Simulation summary

trigonal GaB$_{2}$N$_{2}$P (space group P3m1) | PBEsol (remark: without LO-TO splitting) | maximum zone-center phonon frequency (no LO-TO splitting) 993 cm⁻¹
ScBCO, sheet | LDA (remark: without LO-TO splitting) | maximum zone-center phonon frequency (no LO-TO splitting) 746 cm⁻¹
trigonal Cd$_{2}$Bi$_{2}$Te$_{5}$ (space group P$\bar{3}$m1) | LDA (remark: without LO-TO splitting) | maximum zone-center phonon frequency (no LO-TO splitting) 162 cm⁻¹
Sn3Si5 (space group P-43m) | r²SCAN (remark: without LO-TO splitting) | maximum zone-center phonon frequency (no LO-TO splitting) 428 cm⁻¹
rhombohedral GaSbAs$_{2}$ (space group R3m), at the lattice parameters of GaAlAs$_{2}$ | MACE-MPA-0 (machine-learned potential) (remark: without LO-TO splitting) | maximum zone-center phonon frequency (no LO-TO splitting) 183 cm⁻¹
zinc-blende ZnO | PBE (remark: without LO-TO splitting) | maximum zone-center phonon frequency (no LO-TO splitting) 361 cm⁻¹; vs expt.: ZnO (P63mc): highest zone-centre phonon 551.7 cm⁻¹ (single crystal, 10 K, inelastic neutron scattering)
NiAs-type AlP, (0001) plane strained biaxially by +1% | PBEsol (remark: without LO-TO splitting) | maximum zone-center phonon frequency (no LO-TO splitting) 442 cm⁻¹
Ca2SnTiO6 (space group Amm2) | PBE (remark: without LO-TO splitting) | maximum zone-center phonon frequency (no LO-TO splitting) 759 cm⁻¹
monoclinic BiGa$_{3}$N$_{4}$ (space group Pm) | PET-MAD-S 1.6 (machine-learned potential) (remark: without LO-TO splitting) | maximum zone-center phonon frequency (no LO-TO splitting) 697 cm⁻¹
tetragonal ordered Hf$_{0.5}$Zr$_{0.5}$N (space group P4/mmm), -2% uniaxial strain parallel to [100] | PBEsol (remark: without LO-TO splitting) | maximum zone-center phonon frequency (no LO-TO splitting) 540 cm⁻¹
trigonal Cu$_{2}$GaAl$_{2}$ (space group P3m1) | PET-OMat-S (machine-learned potential) (remark: without LO-TO splitting) | maximum zone-center phonon frequency (no LO-TO splitting) 316 cm⁻¹
B2 MgAg (space group Pm-3m) | PBE (remark: without LO-TO splitting) | maximum zone-center phonon frequency (no LO-TO splitting) 195 cm⁻¹
SrNi2As2 (space group I4/mmm), +1% biaxial strain in the (001) plane | PET-MAD-S 1.6 (machine-learned potential) (remark: without LO-TO splitting) | maximum zone-center phonon frequency (no LO-TO splitting) 233 cm⁻¹
4H-Ag (space group P6$_{3}$/mmc) | PBEsol (remark: without LO-TO splitting) | maximum zone-center phonon frequency (no LO-TO splitting) 180 cm⁻¹
monoclinic HfPtS$_{2}$Se$_{2}$ (space group P2/m) | MACE-MPA-0+D3(BJ) (machine-learned potential) (remark: without LO-TO splitting) | maximum zone-center phonon frequency (no LO-TO splitting) 305 cm⁻¹
rhombohedral Li$_{7}$VO$_{6}$ (space group R3) | PET-OMat-S (machine-learned potential) (remark: without LO-TO splitting) | maximum zone-center phonon frequency (no LO-TO splitting) 684 cm⁻¹
SnSiO4 (space group Cmmm) | PET-MAD-S 1.6 (machine-learned potential) (remark: without LO-TO splitting) | maximum zone-center phonon frequency (no LO-TO splitting) 851 cm⁻¹
monoclinic CdGeN$_{2}$ (space group P2$_{1}$/c) | SevenNet-0 (machine-learned potential) (remark: without LO-TO splitting) | maximum zone-center phonon frequency (no LO-TO splitting) 691 cm⁻¹
rhombohedral Cu$_{3}$SbS$_{3}$ (space group R3c) | PET-OMat-S+D3(BJ) (machine-learned potential) (remark: without LO-TO splitting) | maximum zone-center phonon frequency (no LO-TO splitting) 370 cm⁻¹
orthorhombic ordered Mg$_{0.25}$Cd$_{0.25}$Zn$_{0.5}$O (space group Amm2), uniaxial strain ∥ [010]: +1.5%, transverse dimensions constant | PBE (remark: without LO-TO splitting) | maximum zone-center phonon frequency (no LO-TO splitting) 548 cm⁻¹
rhombohedral Al$_{4}$C$_{3}$ (space group R$\bar{3}$m), +4.5% biaxial strain in (0001), no Poisson relaxation | PBE (remark: without LO-TO splitting) | maximum zone-center phonon frequency (no LO-TO splitting) 825 cm⁻¹; vs expt.: unstrained Al4C3 (R-3m): highest zone-centre phonon 864.4 cm⁻¹ (powder, Raman)
hexagonal MnSe (space group P6$_{3}$/mmc), +1% uniaxial strain parallel to [0001] | PBE (remark: without LO-TO splitting) | maximum zone-center phonon frequency (no LO-TO splitting) 191 cm⁻¹
rhombohedral La$_{3}$Ni$_{2}$ (space group R$\bar{3}$) | PET-OMat-S (machine-learned potential) (remark: without LO-TO splitting) | maximum zone-center phonon frequency (no LO-TO splitting) 127 cm⁻¹
baddeleyite-type TaNO, -3.6% uniaxial strain parallel to [001] | CHGNet 0.3.0 (machine-learned potential) (remark: without LO-TO splitting) | maximum zone-center phonon frequency (no LO-TO splitting) 725 cm⁻¹; vs expt.: unstrained TaNO (P21/c): highest zone-centre phonon 835 cm⁻¹ (powder, Raman at ambient conditions)